Computed values

crystal & symmetry & case & experiment & method & remark & result \\
\hline
PbCdSe2 & P3m1 & - & - & DFT-LDA & without LO-TO splitting & highest optical phonon frequency at Γ 188 1/cm \\
smithsonite (ZnCO3) & - & - & - & r2SCAN meta-GGA & - & calculated Eg (direct) 5.337 eV \\
FeBr2 & - & sheet & - & DFT (PBEsol) & without LO-TO splitting & highest optical phonon frequency at Γ 238 1/cm \\
MgInAlO4 & R3m & +1.6% (0001) biaxial strain & - & DFT (PBEsol) & - & strain energy 4.848 meV atom⁻¹; mean in-plane normal stress in the tension-positive convention 4.368 GPa \\
Al4PAs3 & Amm2 & - & - & r²SCAN+rVV10 & - & lowest Γ-point phonon frequency excluding acoustic modes (imaginary reported as negative) 77.98 1/cm \\
SrV2As2 & P-3m1 & on the lattice of SrMn2As2 & - & DFT (PBEsol) & - & mean NN distance 2.558 Å; V-site bond length averaged over the 4 nearest neighbours 2.509 Å \\
CuPt7 & Fm-3m & - & - & AM05 & - & E_form -0.08 eV atom⁻¹ \\
CrW3C2N2 & Fmm2 & -1.2% biaxial strain in the (001) plane & - & DFT (PBEsol) & - & density of electronic states g(E) within roughly 0.2 eV on either side of the Fermi level 0.368 states/eV per atom; strain energy 8.192 meV atom⁻¹; mean in-plane normal stress in the tension-positive convention -11.56 GPa \\
CuAu-ordered In0.5Ga0.5Sb & - & - & - & DFT-LDA & - & compression modulus 51 GPa \\
Ga4BiAs2Sb & Pmm2 & - & - & DFT (PBE) & doubtful & density of electronic states g(E) within roughly 0.2 eV on either side of the Fermi level 0.024 states/eV per atom \\
InGaAlSb3 & Cm & initial structure: Cm (No. 8), variant 2 & - & RPBE & doubtful: it includes the strain energy of another functional's geometry & energy relative to the Cm phase (form 1) -4.75 meV atom⁻¹ \\
PbZr3O4F6 & Fm-3m & - & - & r2SCAN meta-GGA & - & V/N 11.7 Å³/atom \\
MgScSe2I & I-4m2 & - & - & WC & - & calculated band gap 1.72 eV \\
wurtzite AlAs & - & (0001) plane strained biaxially by +3%, remaining dimensions unchanged & unstrained AlAs (cubic, F-43m): band gap 2.16 eV (indirect) & HSE06@PBE & - & calculated band gap 1.88 eV \\
In3Ga2Al3N8 & P3m1 & +2.4% strain along the [11-20] axis, no transverse cell relaxation & - & DFT (PBE) & - & strain energy 5.803 meV atom⁻¹; uniaxial stress (tension positive) 5.966 GPa \\
CdHgZn2S4 & Cm & -1.2% (010) biaxial strain & - & r2SCAN meta-GGA & - & longest Hg bond length in the first coordination shell 2.534 Å; strain perpendicular to the (010) plane 1.299 % \\
WZrS3Te & P-6m2 & - & - & MACE-MPA-0 (machine-learned potential) & doubtful: it includes the strain energy of another functional's geometry & E_form -0.78 eV atom⁻¹ \\
PbGe7 & Pmm2 & - & - & GFN1-xTB (tight binding) & - & compression modulus 64 GPa \\
α-NaH2N & Fddd & - & - & HSE06@PBE & - & calculated band gap 3.28 eV \\
Bi2O2Se & I4/mmm & - & volume 18.49 Å³/atom (diffraction) & r2SCAN meta-GGA & - & V/N 18.6 Å³/atom \\
MnFeNi & Imm2 & - & - & MACE-MPA-0 (machine-learned potential) & - & compression modulus 125 GPa \\
ordered Sn0.4Si0.6 & R-3m & keeping the Ge2Si3 lattice & - & DFT (PBEsol) & - & calculated band gap 0.00 eV \\
KLaNb2O6 & P4/mmm & +0.5% (100) biaxial strain & - & MACE-MPA-0 (machine-learned potential) & - & strain energy 0.740 meV atom⁻¹; mean in-plane normal stress in the tension-positive convention 1.737 GPa \\
Cu5NiSn2 & Pmm2 & - & - & LAK & - & density of electronic states g(E) within roughly 0.2 eV on either side of the Fermi level 0.330 states/eV per atom \\
InAg7O4 & C2/m & - & - & DFT (PBE) & - & V/N 19.3 Å³/atom \\
MgH2TeO5 & C2/c & - & - & DFT (PBEsol) & - & compression modulus 41 GPa \\
Mg4AlNbO8 & I-4 & - & - & DFT (PBE) & - & lowest Γ-point phonon frequency excluding acoustic modes (imaginary reported as negative) 114.1 1/cm; average high-frequency dielectric constant 3.123 \\
ZrTi3O8 & Cmmm & +1.5% shear strain between [100] and [010] & - & SevenNet-l3i5 (machine-learned potential) & - & lowest Γ-point phonon frequency excluding acoustic modes (imaginary reported as negative) -138.4 1/cm \\
Ga3AlN4 & P3m1 & - & - & GFN1-xTB (tight binding) & - & V/N 12.8 Å³/atom \\
BiSb & F-43m & - & - & DFT (PBE) & - & density of electronic states g(E) within roughly 0.2 eV on either side of the Fermi level 0.493 states/eV per atom; mean carrier speed at the Fermi energy 5.617 10⁵ m/s \\
MgSn5O6 & Cm & at a pressure of 20 GPa & - & PBE+D3(BJ) & - & calculated band gap 0.00 eV \\
ZrCo4Al8 & I4/mmm & - & - & PW91 & - & E_form -0.54 eV atom⁻¹ \\